Computed values

* AgBiS2 [R-3m]: HSE06@PBE calculated band gap 1.1 eV; vs lab value: AgBiS2 (alloy, Fm-3m): band gap = 0.98 eV (295 K, UV-Vis-NIR absorption)
* ordered CdS0.5Te0.5 [P-4m2], +1.5% (001) biaxial strain: PET-OMat-S (machine-learned potential) volume 31 Å³/atom
* zircon-type LuVO4 [I4_1/amd]: PET-OMAD-S (machine-learned potential) bulk modulus 111 GPa; vs lab value: bulk modulus = 147 GPa (powder, high-pressure X-ray diffraction in methanol-ethanol)
* PbSnSSe [R3m]: PBEsol formation energy -0.5 eV/atom
* HfZrCN [P3m1]: r2SCAN elastic constant C13 91.23 GPa, elastic constant C33 568.4 GPa, elastic constant C44 114.1 GPa, Drude plasma energy (mean over directions) 4.466 eV, Drude plasma energy (in the basal plane) 3.728 eV, Drude plasma energy (along c) 5.660 eV
* TiTaRu2 [P4/mmm]: PBE volume 15 Å³/atom
* WMoCSi [Pmm2]: PBEsol (remark: without LO-TO splitting) highest zone-center phonon frequency 565 cm-1
* rock-salt ZnO [Fm-3m]: mBJ calculated band gap 2.9 eV; vs lab value: ZnO (wurtzite, P63mc): band gap = 3.38 eV
* Ba2N [R-3m]: PBE density of states within about 0.2 eV of the Fermi level 0.651 states/eV per atom, mean Fermi velocity 2.777 10⁵ m/s
* zinc-blende CdS, P = 4 GPa: PBEsol elastic constant C44 22.56 GPa, Poisson's ratio (Hill average) 0.414, longitudinal speed of sound in a polycrystal 4.391 km/s, transverse speed of sound in a polycrystal 1.680 km/s, elastic Debye temperature 198.6 K; vs lab value: CdS (P63mc) at ambient pressure: Poisson's ratio = 0.38, transverse speed of sound = 1.8 km/s (300 K); CdS (wurtzite, P63mc) at ambient pressure: longitudinal speed of sound = 4.24 km/s, Debye temperature = 219 K (0 K)
* RuIrGeV [P4mm]: r2SCAN resistivity times mean free path, ρλ (in the basal plane) 7.467 10⁻¹⁶ Ω m², resistivity times mean free path, ρλ (along c) 8.328 10⁻¹⁶ Ω m²
* SrAlSi [P-6m2]: PBEsol lattice constant a 4.240 Å, lattice constant c 4.645 Å, density 3.276 g/cm³, mean distance to the nearest neighbour 2.757 Å
* TaNbC [P3m1]: LDA formation energy -0.6 eV/atom
* WAlN2 [P3m1]: PBEsol elastic constant C13 160.2 GPa, elastic constant C33 577.8 GPa, elastic constant C44 70.72 GPa, Drude plasma energy (mean over directions) 3.466 eV, Drude plasma energy (in the basal plane) 3.223 eV, Drude plasma energy (along c) 3.907 eV
* W2RhAl5 [P4/mmm]: r2SCAN+rVV10 density of states within about 0.2 eV of the Fermi level 0.595 states/eV per atom
* BeCu2S2 [I4/mmm]: r2SCAN+rVV10 calculated band gap 0.0 eV